Simulation summary

Formula & Space group & Case & experiment & Theory & Remark & Volume [Å³/atom] \\
\hline
V$_{8}$N$_{5}$ & Cmmm & - & - & PBE & - & 10.0 \\
Ca$_{3}$SiS & P3m1 & at 2 GPa & - & PBEsol & - & 25.4 \\
ordered Cd$_{0.5}$Hg$_{0.5}$Se & P3m1 & -0.5% biaxial strain in the (0001) plane & - & r²SCAN & - & 29.2 \\
Nb6CP5 & P2/m & - & - & PBEsol & - & 15.1 \\
soda niter (NaNO$_{3}$) & - & - & volume 12.69 Å³/atom (diffraction) & PBEsol & - & 12.4 \\
AlCo$_{3}$ & P$\bar{6}$m2 & at 20 GPa & - & PET-OMat-S (machine-learned potential) & - & 10.3 \\
chalcopyrite CuInTe$_{2}$ & - & +0.75% biaxial strain in the (100) plane & unstrained CuInTe2 (I-42d): volume 29.33 Å³/atom (diffraction) & SevenNet-l3i5 (machine-learned potential) & - & 31.4 \\
3R-NbSe$_{2}$ & - & - & volume 21.62 Å³/atom (diffraction) & LDA & - & 20.4 \\
Cr$_{2}$Ti$_{2}$C$_{3}$Si & P3m1 & - & - & LDA & - & 10.0 \\
Ru$_{2}$Ni$_{2}$Cu & C2/m & -1.6% biaxial strain in the (100) plane & - & PBEsol & - & 11.7 \\
Ni$_{3}$Fe & R$\bar{3}$m & - & Ni3Fe (Pm-3m): volume 11.14 Å³/atom (diffraction) & MEAM (force field) & - & 11.2 \\
ordered Al$_{0.5}$In$_{0.5}$As & P$\bar{3}$m1 & at 2 GPa & - & rVV10 & - & 25.2 \\
Tl2LiSbI6 & Fm-3m & - & - & r²SCAN & - & 40.8 \\
monoclinic GaAlO$_{3}$ & C2/m & -1% biaxial strain in the (001) plane & - & PET-MAD-S 1.6 (machine-learned potential) & - & 9.9 \\
VTiO$_{3}$ & Pm$\bar{3}$m & at 4 GPa & - & SevenNet-l3i5 (machine-learned potential) & - & 11.0 \\
Ag$_{2}$CuIn & P3m1 & +0.75% biaxial strain in the (0001) plane & - & PET-MAD-S 1.6 (machine-learned potential) & - & 17.6 \\
ordered Sn$_{0.125}$Si$_{0.375}$Ge$_{0.5}$ & Cm & - & - & PBE & - & 23.7 \\
Cu$_{6}$SeS$_{5}$ & Cm & -1.6% biaxial strain in the (010) plane & - & PBEsol & - & 16.3 \\
corundum-type In2O3 & R-3c & -0.5% biaxial strain in the (10-10) plane & unstrained In2O3 (R-3c): volume 12.61 Å³/atom (diffraction) & PBE & - & 13.2 \\
TlInS$_{3}$ & R3m & - & - & PBE+D3(BJ) & - & 22.5 \\
Ni3O4 & Fd-3m & +1% biaxial strain in the (001) plane & - & r²SCAN & - & 9.3 \\
Mg2AsBr & R3m & - & - & r2SCAN+D3(BJ) & - & 28.0 \\
YGa$_{5}$N$_{6}$ & P$\bar{3}$m1 & - & - & PET-OMat-S+D3(BJ) (machine-learned potential) & - & 10.3 \\
TaCuAl$_{2}$ & I4/mmm & - & - & EAM (force field) & doubtful: it relaxed to a cell whose proportions differ from the given one's by over 8% & 15.4 \\
Nb7Co6 & R-3m & - & - & PBE & - & 14.3 \\
ordered ZnS$_{0.25}$Se$_{0.25}$Te$_{0.5}$ & Cm & - & - & Stillinger-Weber (force field) & - & 25.0 \\
cubic LaTiO$_{3}$ & - & -2.4% biaxial strain in the (001) plane & unstrained LaTiO3 (Pm-3m): volume 12.05 Å³/atom (diffraction) & PBEsol & - & 11.6 \\
zinc-blende CuBr & - & - & volume 23.03 Å³/atom (diffraction) & PBE+U & - & 25.3 \\
Si$_{6}$C$_{5}$Ge & Cm & at 4 GPa & - & PET-OMAD-S (machine-learned potential) & - & 11.5 \\
Rb$_{2}$PbO$_{3}$ & Cmc2$_{1}$ & -2% biaxial strain in the (001) plane & unstrained Rb2PbO3 (Cmc21): volume 20.34 Å³/atom (diffraction) & PET-MAD-S 1.6 (machine-learned potential) & - & 19.9 \\
GeSi3 & R3 & - & - & PBEsol & - & 20.6 \\
Ge3Si3C & Cm & +1% uniaxial strain along [001] & - & PBEsol & - & 18.1 \\